DFT results

We ran HSE03 on the YbMg2Sb2(0001) surface [P-3m1, #164] (d_slab = 7.4 Å) (remark: 4f levels left out) and found that its calculated smallest direct gap is 2.123 eV.
When the ordered In0.5Ga0.5As0.5Sb0.5(11-20) surface [R3m, #160] (d_slab = 4.3 Å) is calculated with r²SCAN, the calculated smallest direct gap is 1.768 eV.
We ran PBEsol on the β-silicon nitride(0001) surface (d_slab = 5.8 Å) and found that its calculated smallest direct gap is 2.309 eV. Experimentally, bulk Si3N4 (c (cubic), Fd-3m) has a band gap of 4.8 eV.
When the (010) surface of Nb2O5 [Pmmn] (12.9 Å film) is calculated with r²SCAN+D3(BJ), the calculated smallest direct gap is 2.679 eV. Measurements on bulk Nb2O5 (orthorhombic, Pbam) find a band gap of 3.5 eV.
When a sheet of Mo2S3Se [P21/m] (3 layers) is calculated with optB88-vdW, the calculated smallest direct gap is 1.521 eV.
When the In2Al2N3P(010) surface [Cm, #8] (d_slab = 7.0 Å) is calculated with RPBE+D3, the calculated smallest direct gap is 1.167 eV.
We ran PBEsol on the ordered In0.5Al0.5P0.5Sb0.5(11-20) surface [R3m, #160] (d_slab = 10.7 Å) and found that its calculated smallest direct gap is 0.852 eV.
We ran HSEsol on the Sc2GeHfO7(010) surface [Cm, #8] (d_slab = 4.4 Å) and found that its calculated smallest direct gap is 4.976 eV.
We ran HSE03 on a (110)-oriented surface of marshite (copper(I) iodide) (d_slab = 18.9 Å) and found that its calculated smallest direct gap is 2.622 eV. Experiment gives bulk CuI (F-43m) a band gap of 2.95 eV (298 K).
When Sr2HfO4 [Pbam, #55] is calculated with PBE, the calculated smallest direct gap is 3.467 eV.
We ran rSCAN on a (001)-oriented film of rubidium bromide (thickness of about 10 Å, with substitution of the outermost Rb by Ag) and found that its calculated smallest direct gap is 2.032 eV.
When the (100) surface of monoclinic AlGaO3 [C2/m] (20.9 Å film) is calculated with HSE06@PBE, the calculated smallest direct gap is 4.303 eV. As measured, AlGaO3 (alloy, R-3c) has a band gap of 6.45 eV (film, XPS energy-loss onset).
We ran PBE on MgSiN2 [R-3m] and found that its calculated smallest direct gap is 5.218 eV. Experimentally, MgSiN2 (Pna21) has a smallest direct gap of 6.35 eV (film, optical transmittance).
When quartz-type germanium dioxide is calculated with HSE06@PBE, the calculated smallest direct gap is 5.329 eV. As measured, GeO2 (P3121) has a band gap of 6.6 eV (hexagonal, quartz type).
We ran HSE06 on SnGe4STe4 [R3m] and found that its calculated smallest direct gap is 0.672 eV.
We ran LDA on MoSSe [Cm, #8] and found that its calculated smallest direct gap is 1.444 eV.